Simulation summary

According to r²SCAN, Li₇BaCo₁₀Al₁₂ (space group Amm2, no. 38) has a site magnetic moment (max.) of 0.74 μB, a μ_0M_s of 0.00 T and a Fermi-level spin polarization magnitude of 0.00 %.

At the r²SCAN level, TlLa6Hf10Se6S20 (space group C2/m) shows a surface area fraction of the dominant form on the equilibrium crystal shape of 83 %, a flatness of the Wulff construction of 8.1 and an elongation of the equilibrium crystal shape of 1.14.

At the r²SCAN level, a single zinc impurity atom in hexagonal MgB₂ shows a ΔH_sol(Zn on Mg site) of 1.14 eV, a solution energy of Zn on the Mg site at saturation of 1.27 eV, a misfit volume of substitutional zinc on the magnesium sublattice of -1.7 Å3 and an Eb(Zn_Mg–vacancy) of 0.09 eV.

At the r²SCAN level, the (100) surface plane of ZnGa₅ZrN₇ (space group P2₁, no. 4) shows a surface energy γ of 1.8 J/m².

According to r²SCAN, MgB₇ (space group Imma, no. 74) has a computed bandgap of 1.7 eV. Experimentally, it has a band gap of 1.9 eV (single crystal, UV-vis spectroscopy).

At the r²SCAN level, Ba3NiZn2 (space group Cmcm) shows a magnetic moment of 0.0 μB/atom.

According to HSE, Cu4Al6P16S (space group Fd-3m) has a computed bandgap of 0.0 eV.

According to r²SCAN+rVV10, KAcTe₂ (space group Fd3̄m, no. 227) has a D_calc of 5.33 g/cm^3, a formation energy with respect to competing phases of -107 meV per atom and a cohesion energy of 4.19 eV per atom.

According to r²SCAN, the (113̄) surface plane of Mn₂Fe₃ (space group C2/c, no. 15) has an E_vac − EF of 4.0 eV.

According to r²SCAN+rVV10, the (110) surface plane of Ba₄TiBi₄ (space group P4₂/nmc, no. 137) has an ionization potential (IP) of 3.3 eV.

According to r²SCAN+U, Sr3LaAl8Th4O24 (space group R32) has a site magnetic moment (max.) of 0.16 μB, a Fermi-level spin polarization magnitude of 88 % and a FM stabilisation energy against the most favourable competing order of 11 meV per magnetic atom.

According to r²SCAN, the (001) surface of MnCoGe2 (space group P21) has a surface energy γ of 1.0 J/m².